orthorhombic Ga2Se3 by r²SCAN → volume 25.3 Å³ per atom [expt.: Ga2Se3 (Cc): volume 24.56 Å³/atom (diffraction)]
HgCd5Se2Te4 (C2) by PET-MAD-S 1.6+D3(BJ) (machine-learned potential) → shear modulus (Hill average) 12.69 GPa, Young's modulus (Hill average) 34.64 GPa, highest zone-centre vibration of the computed cell 170.8 cm⁻¹, energy of mixing from Hg3SeTe2 and Cd3SeTe2 in the I-4m2 structure 4.200 meV/atom, Poisson's ratio (Hill average) 0.365, longitudinal speed of sound in a polycrystal 3.129 km/s
Al2Se5 (I4/m), on the lattice of In2Se5 by HSE06 → calculated band gap 2.34 eV
ZnBaLiF6 (P312) by mBEEF (remark: doubtful: a missing or small moment may come from starting with too little spin, or none) → density of states within about 0.2 eV of the Fermi level 1.016 states/eV per atom
NaO (P63/mmc), at a pressure of 4.5 GPa by PBEsol → lowest optical phonon at the zone centre (negative if imaginary) 122.4 cm⁻¹, mean electronic relative permittivity 2.717, long-wavelength refractive index (mean over directions) 1.648, birefringence (extraordinary less ordinary index) 0.209
AlInSc2N4 (Cmmm) by PBEsol → transverse speed of sound in a polycrystal 5.121 km/s, elastic Debye temperature 762.6 K
VIr2Zn (P4/mmm), +2% biaxial strain in the (001) plane by PBEsol → calculated band gap 0.00 eV
Sr2IrRuFe2Si4 (C222) by r²SCAN (remark: doubtful) → largest spin moment on one atom 1.787 μB
Mo4WRu (P4/mmm), on the lattice of Ta4WRu by HSE12s → density of states within about 0.2 eV of the Fermi level 0.717 states/eV per atom
PbAg2SiSTe3 (Cm) by r2SCAN+rVV10 → mean electron effective mass 0.46 electron masses
Al5Sb3As2 (Cm) by MACE-MPA-0 (machine-learned potential) → shear modulus (Hill average) 27.49 GPa, Young's modulus (Hill average) 71.47 GPa, Poisson's ratio (Hill average) 0.300, Vickers hardness (empirical estimate) 4.151 GPa, longitudinal speed of sound in a polycrystal 4.907 km/s, transverse speed of sound in a polycrystal 2.623 km/s
chalcopyrite CdSiP2 by PBEsol → elastic constant C44 54.43 GPa, highest zone-centre vibration of the computed cell 476.3 cm⁻¹, Poisson's ratio (Hill average) 0.290, longitudinal speed of sound in a polycrystal 5.840 km/s, transverse speed of sound in a polycrystal 3.174 km/s, elastic Debye temperature 382.4 K [expt.: Debye temperature 282 K (chalcopyrite)]
ZnAg2SiS2Se2 (Fmm2) by LDA → hole mass (harmonic mean over directions) 0.653 m_e
InPt5P (P4/mmm) by PBEsol → resistivity from phonons at 300 K (in the basal plane) 18.22 μΩ cm, resistivity from phonons at 300 K (along c) 12.84 μΩ cm, electron-phonon coupling constant λ 0.159, electrons' mean free path at 300 K 22.34 nm
KRb2CsI4 (Cmmm) by r2SCAN+D4 → mean electron effective mass 0.35 electron masses
V2Co3 (I4/mmm) by PBEsol → density of states within about 0.2 eV of the Fermi level 0.960 states/eV per atom, spin polarisation near the Fermi level -17.86 %, largest spin moment on one atom 1.144 μB
Ga5NP3As (R3m) by LAK (remark: doubtful: it includes the strain energy of another functional's geometry) → formation energy -0.39 eV per atom
CdCu2Sr2O2S2 (I4/mmm) by r²SCAN → density 5.523 g/cm³, mean distance to the nearest neighbour 2.381 Å, lattice constant a 4.231 Å, lattice constant c 17.16 Å, mean distance from the Cd site to its 4 nearest neighbours 2.115 Å
RhIrMg4Ge2 (P-6m2) by HISS → volume 17.1 Å³ per atom
Rb2NbMnF6 (Fm-3m) by PBEsol+DMFT → largest lasting moment of a d shell in the paramagnet 4.925 μB, largest instantaneous moment of a d shell 4.932 μB
LaLuSeS (Cm) by BEEF-vdW → density of states within about 0.4 eV of the Fermi level 0.529 states/eV per atom
Ni2PdGe4 (R-3m), +3% (0001) biaxial strain by GAM → density of states within about 0.2 eV of the Fermi level 0.390 states/eV per atom, energy relative to the unstrained cell 16.32 meV/atom, mean in-plane stress, positive in tension 5.316 GPa
CuPt2LaSi2 (P-3m1) by WC → density of states within about 0.2 eV of the Fermi level 0.548 states/eV per atom
GaInLi2S3Se (P1) by r²SCAN → mean distance from Ga to its 4 nearest neighbours 2.318 Å
PdNb5 (Cmmm), +2% (010) biaxial strain by optPBE-vdW → volume 18.0 Å³ per atom
Al5GaN5As (R3) by SG4 → mean electron effective mass 0.22 electron masses
Sc2S3 (C2/m) by HSE06 (remark: without LO-TO splitting) → highest zone-center phonon frequency 364 cm⁻¹
Li2ZnSnTe4 (I-42m) by r²SCAN (remark: without LO-TO splitting) → highest zone-center phonon frequency 327 cm⁻¹
YZrF6 (Fm-3m) by PBEsol → density of states within about 0.2 eV of the Fermi level 0.849 states/eV per atom, shear modulus (Hill average) 22.07 GPa, Young's modulus (Hill average) 60.86 GPa, elastic constant C11 224.8 GPa, elastic constant C12 13.32 GPa, elastic constant C44 0.82 GPa
RuIr2 (P-3m1) by PBEsol+SOC → density of states within about 0.2 eV of the Fermi level 0.914 states/eV per atom
AgAuY2 (Amm2) by HSE06 → lowest optical phonon at the zone centre (negative if imaginary) 79.85 cm⁻¹
LiBeSb (P63mc) by HSE06 → calculated smallest direct gap 1.765 eV